Calculated properties

PET-MAD-S 1.6 (machine-learned potential) gives Cd6S5Se (space group P3m1) an elastic tensor component C44 of 13.02 GPa, a polycrystalline Poisson's ratio ν (Hill average) of 0.381, a polycrystalline longitudinal elastic wave velocity v_l of 4.031 km s⁻¹, a speed of sound (shear waves, polycrystal) of 1.768 km s⁻¹ and an elastic Debye temperature θ_D of 200.9 K. PET-MAD-S 1.6 (machine-learned potential) gives Ge2SiN4 (space group Cc) (+3% biaxial strain in the (100) plane) an E_strained − E_unstrained of 25.97 meV/atom and an average in-plane stress (σ_xx + σ_yy)/2 (tensile > 0) of 12.76 GPa. PBE gives WTa3O8 (space group Pmmm) (on the lattice of WV3O8) an average nearest-neighbor distance ⟨d_NN⟩ of 1.922 Å and an average distance from the Ta site to its 6 nearest neighbors of 1.970 Å. PET-OMat-S+D3(BJ) (machine-learned potential) predicts that TiO2 (titania) (space group P4_2/nmc) (on the lattice of ZrO2) (remark: without LO-TO splitting) has an ω_max(Γ) of 554 1/cm. When unstrained TiO2 (rutile, P42/mnm) is measured, the highest zone-centre phonon is 826 cm⁻¹ (Raman). PBE predicts that SnWO5 (space group Pmn2_1) (+1.6% uniaxial strain along [001]) has a CBM effective mass of 0.70 m₀. PBEsol gives InGa4AsSb4 (space group R3m) a unit-cell edge length a of 4.319 Å, a length of lattice vector c of 53.06 Å, a density of 5.554 g/cm3, an average nearest-neighbor distance ⟨d_NN⟩ of 2.629 Å, a shortest As nearest-neighbour distance of 2.587 Å and a longest As bond length in the first coordination shell of 2.630 Å. PBE gives GaSe (space group P63/mmc) (+3% biaxial strain in the (11-20) plane) an electronic DOS in a window of about ±0.2 eV centered on the Fermi energy of 0.315 states/eV per atom, an E_strained − E_unstrained of 13.84 meV/atom and an average in-plane stress (σ_xx + σ_yy)/2 (tensile > 0) of 3.465 GPa. PET-MAD-S 1.6 (machine-learned potential) predicts that SnGeSeTe (space group P4/mmm) has an atomic volume of 27 Å3/atom. r²SCAN gives Ag2CdTl (space group Pmm2) (-3% uniaxial strain along [100]) an electronic DOS in a window of about ±0.2 eV centered on the Fermi energy of 0.304 states/eV per atom. LAK gives cubic perovskite strontium hafnate a calculated min. direct gap of 4.902 eV. Measurements on SrHfO3 (Pnma) find a band gap of 6.1 eV (film, spectroscopic ellipsometry). r²SCAN predicts that Bi (bismuth) (space group P6_3/mmc) has an electronic DOS in a window of about ±0.2 eV centered on the Fermi energy of 0.603 states/eV per atom and a Fermi-surface average of v_F of 12.53 10⁵ m/s. MACE-MPA-0 (machine-learned potential) predicts that LaLuSc2O6 (space group R32) has a lowest zone-centre optic mode frequency (negative when imaginary) of -152.7 1/cm. SevenNet-l3i5 (machine-learned potential) gives Hf2Nb2Si3Ge (space group Pm) a bulk elastic modulus of 154 GPa. PBEsol predicts that IrCo2Ni (space group P4/mmm) (remark: doubtful: it includes the strain energy of another functional's geometry) has a formation energy of 0.1 eV atom⁻¹. MACE-MPA-0 (machine-learned potential) predicts that SnO (stannous oxide) (space group Fm-3m) (remark: doubtful: it includes the strain energy of another functional's geometry) has a total energy referenced to form 1 of the Cmce (formerly Cmca) structure of 370.6 meV/atom. rVV10 predicts that HfZr3TiN5 (space group Cm) (+2.4% uniaxial strain along [001]) has a calculated energy band gap of 0.0 eV.